crystal & symmetry & case & functional & remark & result & experiment \\
\hline
SiGe₂C & P3m1 & - & DFT-PBE & - & DOS within ~0.2 eV of EF 0.424 states/eV per atom; average vF 7.307 10⁵ m/s & - \\
TaNb₂C₃ & Immm & (001) plane strained biaxially by +1% & DFT (LDA) & - & distance from Ta to its farthest first-shell neighbor 2.233 Å; out-of-plane strain normal to (001) -0.635 % & - \\
rhombohedral bismuth & R3̄m & -1.5% axial strain in the [11̄00] direction & AM05 & - & mean atomic volume 34.7 Å³/atom & unstrained Bi (R-3m): volume = 35.38 Å³/atom (diffraction) \\
CdSnSiGeO₇ & P1 & +2% biaxial (001) strain at constant perpendicular cell length & SevenNet-0+D3(BJ) (machine-learned potential) & - & elastic strain energy 9.912 meV atom⁻¹; mean in-plane stress (negative in compression) 5.983 GPa & - \\
cubic perovskite barium ruthenate & - & - & DFT-PBEsol & - & DOS within ~0.4 eV of EF 0.645 states/eV per atom; spin polarization near EF 0.45 %; largest on-site spin moment 0.760 μ_B & - \\
Zr₂Ti₃N₅ & I4/mmm & (001) plane strained biaxially by +1.5% & DFT-PBEsol & - & mean atomic volume 10.7 Å³/atom & - \\
NaYAsBr & R3m & (0001) plane strained biaxially by -2% & PET-OMAD-S (machine-learned potential) & - & elastic strain energy 5.654 meV atom⁻¹; mean in-plane stress (negative in compression) -1.760 GPa & - \\
wurtzite SiGe & - & - & MACE-MPA-0 (machine-learned potential) & without LO-TO splitting & maximum zone-center phonon frequency (no LO-TO splitting) 320 cm^-1 & Si0.5Ge0.5 (diamond-type random alloy, Fd-3m): highest zone-centre phonon = 490 cm⁻¹ (film, 300 K, Raman scattering) \\